Formula & System & experimental value & Functional & Calculated lowest direct band-gap energy E$_{dir}$ [eV] \\
\hline
coesite (SiO$_2$) & (010) in-plane biaxial strain of -0.8% & unstrained SiO2 (P42/mnm): optical gap = 8.75 eV (single crystal, 290 K, optical absorption threshold) & N12 & 6.322 \\